Calculated properties

At the r²SCAN level, UV2O8 (space group Pmmn) shows a cell volume per atom of 12.9 Å^3/atom. In the lab, UV2O8 (Pnma) shows a volume of 15.90 Å³/atom (diffraction).

At the r2SCAN+rVV10 level, Sb2O3 (space group Pccn) shows a density of 5.94 g/cm^3, an energy relative to the most stable decomposition products of -35 meV/atom and a cohesive energy per atom of 4.28 eV/atom. Experiment gives Sb2O3 (Pccn) a density of 5.67 g/cm³ (valentinite, listed as specific gravity). Experiment gives Sb2O3 (phase not stated) a cohesive energy of 4.14 eV per atom (heats of formation).

At the HSE06 level, Rb1 Se1 Tl1 (space group Pnma, orthorhombic) shows a calculated band gap E_g of 2.01 eV.

According to DD-r2SCANH with spin-orbit coupling, Li8ZrO6 (space group R-3) has a calculated band gap E_g of 8.38 eV.

According to HSE06, O3 Se1 Tl2 (space group P3̄, trigonal) has a calculated band gap E_g of 3.11 eV.

According to r²SCAN, LiCoBeAl (space group P4mm) has a ΔE_f of -0.18 eV/atom.

According to r²SCAN, As2 Be2 Sr1 (space group P3̄m1, trigonal) has a cell volume per atom of 19.1 Å^3/atom.

According to r²SCAN, Be2 Ir1 Zn1 (space group Fm3̄m, cubic) has a current spin polarization (I_maj − I_min)/(I_maj + I_min) of 0.0 %, a lowest intraband plasma frequency over all polarization directions of 8.17 eV, a highest Drude plasma frequency along any direction of 8.17 eV, a resistivity × mean free path (ρλ) of 7.6 10⁻¹⁶ Ω m², a product of bulk resistivity and mean free path along the most favourable axis of 7.6 10⁻¹⁶ Ω m² and a resistivity scaling figure of merit ρ_0 × λ (worst axis) of 7.6 10⁻¹⁶ Ω m².

According to PBEsol, B2 S1 Zr2 (space group R3̄m, rhombohedral) has a ΔE_f of -1.27 eV/atom.

At the r2SCAN+rVV10 level, Pt1 Sr1 (space group Cmcm, orthorhombic) shows a cell volume per atom of 25.9 Å^3/atom.

At the r²SCAN level, GaBr2O4(ClO2) (space group P1) shows a cell volume per atom of 18.2 Å^3/atom.

At the r²SCAN level, Co2 Mo1 P3 (space group P6̄m2, hexagonal) shows a ΔE_f of -0.56 eV/atom.

At the r2SCAN+rVV10 level, Ba2Pt (space group P-3m1) shows a total magnetic moment per atom of 0.00 μB/atom.

At the r²SCAN level, KCd4As3 (space group P4/mmm) shows a ΔE_f of -0.33 eV/atom.

According to HSE06, B2 Na1 O6 Ta1 (space group R3̄, rhombohedral) (remark: without LO-TO splitting) has a highest-frequency Γ mode without LO–TO splitting of 1257 1/cm.

According to r2SCAN+rVV10, Au1 Rb1 Se1 (space group Pmma, orthorhombic) has a total magnetic moment per atom of 0.00 μB/atom.